Calculated properties

Calculations on Ba2CaOSb2Sr [Immm, no. 71] with r2SCAN+rVV10 yield a V/N of 31.4 Å3/atom. With r2SCAN+rVV10, we obtain for Cs2PaPu2Se6 [C2/m, no. 12] a V/N of 36.2 Å3/atom. With r2SCAN, we obtain for NbRhPd2 [P4/mmm] a V/N of 15.0 Å3/atom. Calculations on CoNiY2Zn [Imm2, no. 44] with r2SCAN yield a V/N of 18.4 Å3/atom. Calculations on K4SI2 [I4/mmm] with r2SCAN+rVV10 yield a V/N of 43.6 Å3/atom. With r2SCAN, we obtain for Cd4F12KNa3 [Im-3, no. 204] a V/N of 14.8 Å3/atom. Calculations on Y3WO6(BO3) [P63] with r2SCAN yield a V/N of 11.8 Å3/atom. With r2SCAN, we obtain for cubic praseodymium dihydride a V/N of 14.3 Å3/atom. In the lab, PrH2 (Fm-3m) shows a volume of 13.80 Å³/atom (diffraction). Calculations on F8Na3Rb3Zn [R-3m, no. 166] with r2SCAN yield a V/N of 16.9 Å3/atom. With r2SCAN, we obtain for Al2Cu3Hf2Pd [P3m1, no. 156] a V/N of 15.5 Å3/atom. With r2SCAN, we obtain for Ba2NpO6Sc [C2/m, no. 12] a V/N of 15.2 Å3/atom. With r2SCAN, we obtain for marcasite-type manganese diantimonide a V/N of 24.3 Å3/atom. Calculations on H2TeCl6 [C2/c] with r2SCAN+rVV10 yield a V/N of 24.4 Å3/atom. With r2SCAN+U, we obtain for Ga4Mn2O9 [C2/c, no. 15] a V/N of 9.9 Å3/atom. Calculations on CrMoP2 [Imm2, no. 44] with r2SCAN yield a V/N of 13.8 Å3/atom. Calculations on Ga3La3Pd2 [P-62m, no. 189] with r2SCAN yield a V/N of 23.9 Å3/atom. Calculations on CaCo3O12Pd4 [Im-3, no. 204] with r2SCAN+U yield a V/N of 10.6 Å3/atom. With r2SCAN, we obtain for BiCuSn [F-43m, no. 216] a V/N of 24.3 Å3/atom. With r2SCAN, we obtain for CoMnN2 [I-42d] a V/N of 10.2 Å3/atom. With r2SCAN+rVV10, we obtain for AgBr6RbSc [P312, no. 149] a V/N of 34.0 Å3/atom. Calculations on BiK [P21/c, no. 14] with r2SCAN+rVV10 yield a V/N of 39.5 Å3/atom. Calculations on Al2Ga5 [P4/mbm, no. 127] with r2SCAN yield a V/N of 17.4 Å3/atom. Calculations on BiCl6CoNa [P-31c, no. 163] with r2SCAN+U+rVV10 yield a V/N of 25.1 Å3/atom. With r2SCAN+rVV10, we obtain for Cl5CuKTl2 [Ibam, no. 72] a V/N of 26.7 Å3/atom. Calculations on Cl6MgNaRu [P-31c, no. 163] with r2SCAN yield a V/N of 23.1 Å3/atom. With r2SCAN, we obtain for FeCo3 [Fm-3m] a V/N of 11.2 Å3/atom. Calculations on HgIRb [P4/nmm, no. 129] with r2SCAN+rVV10 yield a V/N of 40.6 Å3/atom. Calculations on LaSF (lanthanum fluoride sulfide) [P63/mmc, no. 194] with r2SCAN yield a V/N of 23.5 Å3/atom. Experiment gives LaSF (P4/nmm) a volume of 18.96 Å³/atom (diffraction). With r2SCAN, we obtain for Ca2NiPtZn [Imm2, no. 44] a V/N of 19.9 Å3/atom. With r2SCAN, we obtain for Be2F8Fr3 [R-3m, no. 166] a V/N of 19.3 Å3/atom. Calculations on CdZnS2 [Cm] with r2SCAN yield a V/N of 22.3 Å3/atom. With r2SCAN, we obtain for SrMg2Cd4 [I4/mmm] a V/N of 23.9 Å3/atom.